First-principles data

- Ba2SrPbO [P4/mmm], +2.4% biaxial strain in the (001) plane: PET-MAD-S 1.6 (machine-learned potential) average volume per atom 32.2 Å^3/atom
- Ni3Sb [P63/mmc], +1.5% biaxial strain in the (0001) plane: PET-OMAD-S (machine-learned potential) average volume per atom 12.6 Å^3/atom [observed: unstrained Ni3Sb (Pmmn): volume = 13.02 Å³/atom (diffraction)]
- C (carbon) [Ia-3]: SCC-DFTB (tight binding) average volume per atom 5.6 Å^3/atom [observed: C (Fd-3m): volume = 5.67 Å³/atom (303 K, diffraction)]
- CrMnPt2Cd2 [Pm]: PBE average volume per atom 20.3 Å^3/atom
- CdSnZn2O4 [Imm2]: PBEsol+D3 average volume per atom 14.5 Å^3/atom
- PbZrN2 [P3m1], at 6 gigapascals: PBE+D3(BJ) average volume per atom 17.7 Å^3/atom
- CuAu-I GaAlAs2: PBEsol+D3(BJ) average volume per atom 22.4 Å^3/atom
- InSc2AlN4 [P-4m2]: PBEsol average volume per atom 13.5 Å^3/atom
- TaNbC2 [P-6m2], +3% uniaxial strain along [11-20]: PBEsol average volume per atom 12.9 Å^3/atom
- NdFe4C [Pnma]: PBE average volume per atom 13.0 Å^3/atom
- MoVS2Te2 [P3m1]: PBE+D3(BJ) average volume per atom 20.4 Å^3/atom
- Sr3AsBi [Pm-3m], at 3 gigapascals: r2SCAN+SOC average volume per atom 37.0 Å^3/atom
- Al4PAs2Sb [P3m1]: PBEsol average volume per atom 23.8 Å^3/atom
- Na2AgScF6 [Fm-3m]: PET-MAD-S 1.6 (machine-learned potential) average volume per atom 16.1 Å^3/atom
- W2MoGeSi5 [Cm], +2% biaxial strain parallel to (001): PET-OMAD-S (machine-learned potential) average volume per atom 14.0 Å^3/atom
- Li2CuCl3 [P-3m1]: PBEsol average volume per atom 16.0 Å^3/atom